DFT results

crystal & symmetry & system & method & remark & compression modulus [GPa] & experiment \\
\hline
VPt$_3$ & Pm$\bar{3}$m, #221 & - & vdW-DF-C09 & - & 286 & - \\
YZnIn & P$\bar{6}$2m, #189 & - & PET-MAD-S 1.6 (machine-learned potential) & - & 67 & - \\
Hf3PdNi2 & P4/mmm & - & PBEsol & - & 165 & - \\
ScOs$_2$ & Fd$\bar{3}$m, #227 & at the lattice parameters of NpOs$_2$ & LDA & - & 210 & - \\
NiIrPt4Al8 & P2/m & - & r2SCAN & - & 176 & - \\
AgScInAl & Pmmm & - & PET-OMAD-S (machine-learned potential) & - & 83 & - \\
C6H9GaF3NO & P21/c & - & rVV10 & - & 15 & - \\
Be$_2$Si$_2$P$_3$As & C2, #5 & - & r2SCAN & - & 96 & - \\
COSe & R3m, #160 & at the lattice parameters of COS & r²SCAN+D3(BJ) & - & 13 & - \\
Sc$_2$Y$_2$GaSb$_5$ & R$\bar{3}$m, #166 & - & PET-OMAD-S (machine-learned potential) & - & 63 & - \\
LaTa$_2$Si$_2$C & P4/mmm, #123 & - & MACE-MPA-0 (machine-learned potential) & - & 151 & - \\
Ag$_2$TiS$_3$ & Cmc2$_1$, #36 & - & PET-OMat-S (machine-learned potential) & - & 50 & - \\
Ca$_4$Ag$_4$Bi$_3$Sb & I4mm, #107 & - & PET-OMAD-S (machine-learned potential) & - & 45 & - \\
AgHg$_2$InS$_4$ & Cm, #8 & - & PET-MAD-S 1.6 (machine-learned potential) & - & 51 & - \\
TaMo$_3$ & Fm$\bar{3}$m, #225 & - & PBEsol & - & 265 & - \\
LuOH & R-3m & - & MACE-MPA-0 (machine-learned potential) & - & 113 & - \\
Ta$_5$VCoSb & Pmm2, #25 & - & SevenNet-l3i5 (machine-learned potential) & - & 192 & - \\
AlB2-type manganese diboride & - & - & r2SCAN & not the ground state; doubtful & 157 & bulk modulus 169.9 GPa (powder, X-ray diffraction in a diamond anvil cell) \\
LuNiGa$_5$ & P4/mmm, #123 & - & r2SCAN & - & 94 & - \\
CrPt$_6$Bi & P4/mmm, #123 & - & MACE-MPA-0 (machine-learned potential) & - & 190 & - \\
Ta2NiMo6 & C2/m & - & PET-OMat-S (machine-learned potential) & - & 222 & - \\
BaSrCd2 & R3m & on the lattice of BaSrZn2 & MACE-MPA-0 (machine-learned potential) & - & 26 & - \\
Ni$_6$PtGe$_4$ & P3m1, #156 & - & PET-OMat-S (machine-learned potential) & - & 153 & - \\
CdHfO$_3$ (cadmium hafnate) & R$\bar{3}$, #148 & at the lattice parameters of CaHfO$_3$ & PBEsol & - & 141 & - \\
VIr$_4$Ni$_3$ & I4/mmm, #139 & - & r2SCAN & - & 299 & - \\
Ge3Sn2SiN8 & Pm & - & PET-MAD-S 1.6 (machine-learned potential) & - & 138 & - \\
Mg2Zn3S2Se3 & Imm2 & - & PET-OMat-S (machine-learned potential) & - & 55 & - \\
Ru$_2$Co$_4$Ni & R3m, #160 & - & MACE-MPA-0 (machine-learned potential) & - & 223 & - \\
Ta$_3$Mo$_4$ & R3m, #160 & - & PET-OMat-S (machine-learned potential) & - & 227 & - \\
FePd$_4$Pt$_4$ & C2/m, #12 & - & EAM (force field) & - & 261 & - \\
Ta$_3$NbAl$_{12}$ & Im$\bar{3}$m, #229 & - & SevenNet-0 (machine-learned potential) & - & 125 & - \\
CaGeAs2O8 & C2/m & - & SevenNet-l3i5 (machine-learned potential) & - & 61 & - \\